[DFT (r2SCAN)] YbMgGa4 in P-6m2: reflectance (450 nm) = 67 %, reflectance (550 nm) = 63 %, reflectance (633 nm) = 57 %, reflectance (650 nm) = 56 %
[DFT (r2SCAN)] La2Zn7Sn in P-4m2: states at Fermi level with spin-orbit coupling = 0.41 per eV per atom
[r2SCAN+rVV10] LaY2Se4 in Cmcm: interband ε2 (0.5 eV) = 12, interband ε2 (0.75 eV) = 12, interband ε2 (1 eV) = 6.1, interband ε2 (1.25 eV) = 3.7, interband ε2 (1.5 eV) = 2.2, interband ε2 (2 eV) = 1.1
[DFT (r2SCAN)] NiPt8Ga2 in C2/m: nearest neighbours (Pt–Ga) = 2.53 Å, nearest neighbours (Ni–Pt) = 2.60 Å
[DFT (r2SCAN)] Zr2Ni2Ga in Immm: plasma frequency = 3.87 eV, rms Fermi velocity = 3.63 ×10⁵ m/s, resistivity times mean free path = 12.7 ×10⁻¹⁶ Ω m², lowest plasma frequency = 3.13 eV, highest plasma frequency = 4.66 eV, resistivity times mean free path along best axis = 9.58 ×10⁻¹⁶ Ω m²
[DFT (r2SCAN)] Sr3Cu2Ga4 in C2/m: bulk modulus = 48 GPa
[DFT (r2SCAN)] Rh2InAl in P4/mmm: field gradient Vzz (Al) = -0.15 ×10²¹ V/m², field gradient's asymmetry (Al) = 0.00, quadrupole coupling size (Al) = 0.528 MHz, highest NQR line (Al) = 0.158 MHz
[hybrid DFT (HSE06)] Rb2YUS4 in P2/m: theoretical least direct gap = 0.69 eV
[DFT (r2SCAN)] Cs3Rb3MgF8 in R-3m: electron mass (in the ab plane) = 0.63 m_e, electron mass (along c) = 0.80 m_e
[DFT (r2SCAN)] SrPd2SiP in I4mm: interband ε2 (0.5 eV) = 34, interband ε2 (0.75 eV) = 20, interband ε2 (1 eV) = 22, interband ε2 (1.25 eV) = 17, interband ε2 (1.5 eV) = 17, interband ε2 (2 eV) = 12
[DFT (r2SCAN)] BaCeO3 in Pnma: formation energy = -3.43 eV/atom [measured: formation enthalpy = -3.503 eV/atom (298.15 K, solution calorimetry in HCl + KI)]
[DFT (r2SCAN)] La3Rh2Ir in C2/m: plasma frequency = 3.00 eV, rms Fermi velocity = 5.01 ×10⁵ m/s, resistivity times mean free path = 29.7 ×10⁻¹⁶ Ω m², lowest plasma frequency = 2.89 eV, highest plasma frequency = 3.08 eV, resistivity times mean free path along best axis = 28.1 ×10⁻¹⁶ Ω m²
[DFT (r2SCAN)] Gd2Ge2O7 in P1: elastic constant (C45) = -8.6 GPa, elastic constant (C46) = -5.9 GPa, elastic constant (C56) = -5.5 GPa
[r2SCAN + SOC] NaLa2BiO6 in P21/c: valence spin splitting = 0.00 meV, valence spin splitting coefficient α = 0.00 eV Å, conduction spin splitting = 0.00 meV, conduction spin splitting coefficient α = 0.00 eV Å
[DFT (r2SCAN)] BaSrIn2Sn2 in P63/mmc: resistivity times mean free path along worst axis = 71.6 ×10⁻¹⁶ Ω m²
[DFT (r2SCAN)] Ti11Rh4Zn9 in Cmmm: volume = 15.4 Å³/atom
[DFT (r2SCAN)] Sc4CPS2 in P2/m: states at the Fermi level per eV per atom of its element (Sc 3d) = 0.38, states at the Fermi level per eV per atom of its element (C 2p) = 0.054, states at the Fermi level per eV per atom of its element (P 3p) = 0.056, states at the Fermi level per eV per atom of its element (S 3p) = 0.047
[r2SCAN+U] Cs2Ba2NpO6 in C2/m: energy above hull = 28 meV/atom, density = 5.63 g/cm³
[DFT (r2SCAN)] Ca2Pd3Pt in R-3m: elastic constant (C11) = 176 GPa, elastic constant (C12) = 84.0 GPa, elastic constant (C13) = 78.7 GPa, elastic constant (C33) = 201 GPa, elastic constant (C44) = 43.7 GPa, elastic constant (C14) = 10.9 GPa
[DFT (r2SCAN)] ZrRhGa2 in Cmcm: mean Bader charge (Zr) = 1.60 e, mean Bader charge (Rh) = -1.31 e, mean Bader charge (Ga) = -0.15 e
[DFT (r2SCAN)] La2CoAuC in P4/mmm: theoretical band gap with spin-orbit coupling = 0.00 eV
[DFT (r2SCAN)] CaLa2GaO in P4/mmm: nearest neighbours (Ca–O) = 2.38 Å, nearest neighbours (La–O) = 2.52 Å, nearest neighbours (La–Ga) = 3.46 Å
[DFT (r2SCAN)] Ta3Cr8Al in P3m1: bulk modulus = 244 GPa
[r2SCAN+rVV10 shifted to the HSE06 gap] RbYS2 in R-3m: onset of direct absorption at 1 per μm = 4.00 eV, theoretical onset above band gap = 0.73 eV, onset of direct absorption at 10 per μm = 4.04 eV, direct absorption at 589 nm = 0.00 per μm, efficiency of an ideal solar cell 0.5 μm thick by direct absorption = 0.0 %
[DFT (r2SCAN)] TiNbAs in Pnma: mean Bader charge (Ti) = 1.20 e, mean Bader charge (Nb) = 0.41 e, mean Bader charge (As) = -1.61 e
[r2SCAN+rVV10] Tl2MgHgI6 in R3: band centre from the valence band top (filled shells, I 5p) = -1.57 eV
[hybrid DFT (HSE06)] Cr(PO4)(OH) in P-1: theoretical band gap = 1.63 eV
[DFT (r2SCAN)] CaO2 in Pna21: bulk modulus = 101 GPa
[DFT (r2SCAN)] Sc4In in I4/m: nearest neighbours (Sc–Sc) = 3.14 Å, nearest neighbours (Sc–In) = 3.20 Å
[r2SCAN+rVV10] Rb2KBi in P63/mmc: energy above hull = 1 meV/atom, cohesive energy = 1.78 eV/atom, density = 3.64 g/cm³, formation energy with spin-orbit coupling = -0.494 eV/atom
[DFT (r2SCAN)] Ca5Sn2 in Cccm: field gradient Vzz (Sn) = -2.40 ×10²¹ V/m², field gradient's asymmetry (Sn) = 0.44
[r2SCAN+rVV10] C14H11FN2OS in P-1: mean Bader charge (C) = 0.20 e, mean Bader charge (H) = 0.16 e, mean Bader charge (O) = -1.21 e, mean Bader charge (N) = -1.32 e, mean Bader charge (S) = 0.02 e, mean Bader charge (F) = -0.70 e